CdSnBr4 [C2/m]; HSE06; calculated minimum vertical gap between the valence and conduction bands 3.42 eV
ZnCoSi2O6 [C2/c, No. 15]; r²SCAN+U; calculated minimum vertical gap between the valence and conduction bands 3.72 eV
CdGaSbSe [Pca2_1, No. 29]; HSE06; calculated minimum vertical gap between the valence and conduction bands 1.17 eV
Mg2Al2Se4S [P-3m1]; HSE06; calculated minimum vertical gap between the valence and conduction bands 2.40 eV
SrB2O4 [Pbcn, No. 60]; HSE06; calculated minimum vertical gap between the valence and conduction bands 6.94 eV; calculated fundamental gap including spin–orbit effects 6.84 eV
ScB3O6 [C2, No. 5]; HSE06; calculated minimum vertical gap between the valence and conduction bands 6.53 eV
Li2PdP2O7 [Imma]; HSE06; calculated minimum vertical gap between the valence and conduction bands 2.96 eV; calculated fundamental gap including spin–orbit effects 2.94 eV
CuAuAl2O4 [P-6m2, No. 187]; HSE06; calculated minimum vertical gap between the valence and conduction bands 2.83 eV
KSrBiWO6 [P4_2/nnm, No. 134]; HSE06; calculated minimum vertical gap between the valence and conduction bands 2.82 eV
ZrGeTe4 [Cmc21]; HSE06+D3; calculated minimum vertical gap between the valence and conduction bands 0.64 eV; calculated fundamental gap including spin–orbit effects 0.43 eV; D_calc 6.85 g cm⁻³; decomposition energy ΔEd (compound minus competing phases) -19 meV atom⁻¹ [experiment: band gap 0.5 eV (photoresponse onset)]
Bi3InSe6 [R3m, No. 160]; HSE06; calculated minimum vertical gap between the valence and conduction bands 0.79 eV; calculated fundamental gap including spin–orbit effects 0.10 eV [experiment: Bi1.5In0.5Se3 (alloy, R-3m): band gap 0.6 eV (film, optical)]
Y6MoO12 [R-3, No. 148]; HSE06; calculated minimum vertical gap between the valence and conduction bands 3.72 eV; calculated fundamental gap including spin–orbit effects 3.63 eV
ZnSO4 [F-43m]; HSE06; calculated minimum vertical gap between the valence and conduction bands 6.46 eV; D_calc 2.26 g cm⁻³; decomposition energy ΔEd (compound minus competing phases) 61 meV atom⁻¹ [experiment: ZnSO4 (Pnma): density 3.8 g/cm³]
Sr2OI2 [Ibam, No. 72]; HSE06; calculated minimum vertical gap between the valence and conduction bands 4.44 eV; calculated fundamental gap including spin–orbit effects 4.19 eV
ordered In0.5GaAl0.5O3 [Pna2_1, No. 33]; r2SCAN; calculated minimum vertical gap between the valence and conduction bands 3.09 eV
NaNd3GeS7 [P6_3, No. 173]; HSE06 (remark: 4f levels left out); calculated minimum vertical gap between the valence and conduction bands 3.10 eV; calculated fundamental gap including spin–orbit effects 2.84 eV
ordered CdSe0.2S0.8 [R3m, No. 160]; HSE06; calculated minimum vertical gap between the valence and conduction bands 1.71 eV; calculated fundamental gap including spin–orbit effects 1.59 eV
Ag2PbP2O7 [P-1]; HSE06; calculated minimum vertical gap between the valence and conduction bands 4.16 eV; calculated fundamental gap including spin–orbit effects 3.94 eV
CrTiO3(OH) [Pmc2_1, No. 26]; r²SCAN+U; calculated minimum vertical gap between the valence and conduction bands 2.28 eV
LiBaN [Pnma, No. 62]; HSE06; calculated minimum vertical gap between the valence and conduction bands 1.31 eV; calculated fundamental gap including spin–orbit effects 1.31 eV
TbCoO3 [Pnma, No. 62]; HSE06 (remark: 4f levels left out); calculated minimum vertical gap between the valence and conduction bands 3.17 eV
Ra4Ti3O10 [Fmm2, No. 42]; HSE06; calculated minimum vertical gap between the valence and conduction bands 4.50 eV; calculated fundamental gap including spin–orbit effects 4.23 eV
pyrochlore Lu2Ti2O7 [Fd-3m, No. 227]; HSE06; calculated minimum vertical gap between the valence and conduction bands 4.47 eV; calculated fundamental gap including spin–orbit effects 4.43 eV; D_calc 7.42 g cm⁻³; decomposition energy ΔEd (compound minus competing phases) 21 meV atom⁻¹ [experiment: density 7290 kg/m³]
CaPbTe2 [P4/mmm, No. 123]; HSE06; calculated minimum vertical gap between the valence and conduction bands 1.39 eV
K3AgF6 [P2_1/c, No. 14]; HSE06; calculated minimum vertical gap between the valence and conduction bands 4.00 eV
arsenopyrite-type RuSbTe [P2_1/c, No. 14]; HSE06; calculated minimum vertical gap between the valence and conduction bands 1.27 eV; calculated fundamental gap including spin–orbit effects 1.09 eV [experiment: band gap 0.5 eV]
monoclinic Sr2CaWO6; HSE06; calculated minimum vertical gap between the valence and conduction bands 4.75 eV; calculated fundamental gap including spin–orbit effects 4.66 eV; D_calc 5.94 g cm⁻³; decomposition energy ΔEd (compound minus competing phases) -36 meV atom⁻¹ [experiment: band gap 3.51 eV (double perovskite, powder, optical gap quoted from earlier work), optical gap 3.6 eV (at room temperature, from the onset of optical absorption)]
Y3CoO6 [R-3]; HSE06; calculated minimum vertical gap between the valence and conduction bands 4.53 eV
monoclinic Li2ZrO3 [C2/c]; HSE06; calculated minimum vertical gap between the valence and conduction bands 5.52 eV; calculated fundamental gap including spin–orbit effects 5.52 eV [experiment: smallest direct gap 5.5 eV (powder, UV-vis diffuse reflectance)]
wurtzite-derived Mg2SbN3 [Cmc21]; HSEsol; calculated minimum vertical gap between the valence and conduction bands 2.79 eV; D_calc 4.45 g cm⁻³; decomposition energy ΔEd (compound minus competing phases) 33 meV atom⁻¹
Ba3In2O5F2 [I4/mmm, No. 139]; HSE06; calculated minimum vertical gap between the valence and conduction bands 4.30 eV
coesite (SiO2); HSE06; calculated minimum vertical gap between the valence and conduction bands 7.90 eV [experiment: SiO2 (P42/mnm): optical gap 8.75 eV (single crystal, 290 K, optical absorption threshold)]